Crystal, Symmetry, System, Theory, Remark, Ionization energy [eV], observed
BiCuW2O8, #2, "(001)-oriented surface, top layer a half-occupied layer of Bi, then O, from the bulk band edges", HSE06, -, 5.26, -
Ba2Cu3VS6, C2/c, "(001) surface, ending in Cu over S, from the bulk band edges", HSE06, -, 4.93, -
Y2Mo3O12, #32, "(100)-oriented surface, top layer O (out of 4 O), then O, a half-occupied layer of Y2Mo2O2, 3 O (out of 4 O) and O, from the bulk band edges", r²SCAN, -, 7.84, -
ZnIn3AsTe4, #1, "(2-10)-oriented surface, top layer ZnIn3AsTe3, then Te, from the bulk band edges", HSE06, -, 5.59, -
RbLiMoO4, #9, "(31-1)-oriented surface, top layer O, then O, from the bulk band edges", r²SCAN, -, 7.49, -
BaZn2O3, #71, "(001)-oriented surface, top layer Zn, then O, from the bulk band edges", r²SCAN, -, 4.82, -
HgCd2S3, Cmc21, "(100) surface, ending in HgS over CdS, from the bulk band edges", HSE06, -, 5.92, -
K2NdP2S7, #14, "(001)-oriented surface, top layer KS, then P, from the bulk band edges", r²SCAN+rVV10, 4f levels left out, 5.69, -
cotunnite (PbCl2), -, "(100)-oriented surface, top layer Cl, then Pb and Cl, from the bulk band edges", HSE06, -, 7.97, -
La3Os2O10, #12, "(001)-oriented surface, top layer Os, then 2 O, O, O, 2 La, O, O, 2 O, Os and O, from the bulk band edges", r²SCAN, -, 6.29, -
wurtzite-stannite Cu2ZnGeS4, Pmn21, "(110) surface, ending in ZnS over CuS, from the bulk band edges", r²SCAN, -, 4.90, -
Co(BF4)F, C2/c, "(110) surface, ending in F over BF, from the bulk band edges", r²SCAN+U, -, 8.53, -
CaZn2P2, #164, "(10-12)-oriented surface, top layer a half-occupied layer of Ca, then Zn, from the bulk band edges", HSE06, -, 3.61, "CaZn2P2 (P-3m1): ionisation energy 5 eV (powder, photoelectron yield spectroscopy)"
rhombohedral AgBiSe2, #166, "(10-11)-oriented surface, top layer a half-occupied layer of Ag, then Se, from the bulk band edges", HSE06, -, 5.27, -
C10H12CdN4O4, P-1, "(010) surface, ending in H over C, 2 H and C, from the bulk band edges", HSE06, -, 6.17, -
HgGa4P4Se, #160, "(11-20)-oriented surface, top layer HgGa4P4Se, then HgGa4P4Se, from the bulk band edges", r²SCAN, -, 5.16, -